First-principles data

| compound | symmetry | case | observed | method | cell volume per atom [Å^3/atom] |
|---|---|---|---|---|---|
| Pt2NiCu9 | Cmmm, No. 65 | biaxial ε∥ = +3%, (001) plane | - | PBEsol | 12.0 |
| D019 trititanium aluminide | - | - | volume 16.72 Å³/atom (300 K, diffraction) | SevenNet-0 (machine-learned potential) | 16.6 |
| TaNbW2Co8 | P3m1 | - | - | BEEF-vdW | 12.4 |
| uranium monobismuthide (UBi) | Fm-3m, No. 225 | - | volume 32.22 Å³/atom (diffraction) | LDA | 29.6 |
| Ge5Si4C3 | Pm, No. 6 | - | - | PBEsol | 16.3 |
| PtRhNiAl3 | P4mm, No. 99 | - | - | PBEsol | 13.1 |
| BaSiP2O8 | C2/m, No. 12 | biaxial ε∥ = -0.8%, (001) plane | - | PBEsol | 12.3 |
| Gd2ScO2 | I4/mmm, No. 139 | - | - | PET-OMat-S (machine-learned potential) | 24.5 |
| CsLaSTe | R3m | -3.6% biaxial strain in the (0001) plane | - | CHGNet 0.3.0 (machine-learned potential) | 36.4 |
| Ag7Cu | P4/mmm | -2% biaxial strain in the (110) plane | - | MACE-MPA-0 (machine-learned potential) | 17.1 |
| vacancy-ordered double perovskite rubidium hexachloroplatinate | - | biaxial ε∥ = -0.5%, (001) plane | unstrained Rb2PtCl6 (Fm-3m): volume 26.82 Å³/atom (diffraction) | PBEsol | 26.8 |
| Fe4CoIn2 | R-3m, No. 166 | - | - | PBEsol | 13.4 |
| MnPt2Se6 | C2/m | spins alternating (110) planes | - | rev-vdW-DF2 | 22.0 |
| FeCo2PtN | P4/mmm | -2% biaxial strain in the (001) plane | - | SevenNet-0 (machine-learned potential) | 10.5 |
| Zn8Ge | I4/mmm | - | - | PET-MAD-S 1.6 (machine-learned potential) | 14.9 |
| zinc sulphide (ZnS) | P6_3mc, No. 186 | ε_[11-20] = +2.4%, uniaxial | unstrained ZnS (8-layer polytype, P63mc): volume 19.71 Å³/atom (diffraction) | r2SCAN | 19.7 |
| Bi3InS6 | R3m, No. 160 | at 0.5 GPa | - | MACE-MPA-0+D3(BJ) (machine-learned potential) | 24.6 |
| MgAgAlSe3 | Cm | Cm order with 57% unlike pairs | - | SevenNet-l3i5+D3(BJ) (machine-learned potential) | 25.1 |
| MgPdO3 | P6_3/mmc, No. 194 | - | - | HSE06 | 15.5 |
| Al2Si4S11 | P-1, No. 2 | - | - | HSE06+D3 | 24.2 |
| Ni2Se3 | R-3, No. 148 | - | - | PET-MAD-S 1.6 (machine-learned potential) | 17.4 |
| Pb4SSe2Te | Fmmm | - | - | GFN1-xTB (tight binding) | 26.5 |
| In5GaAlN7 | R3m, No. 160 | - | - | PET-OMAD-S (machine-learned potential) | 11.5 |
| SbNi7O12 | Cm, No. 8 | - | - | PBE+U | 10.0 |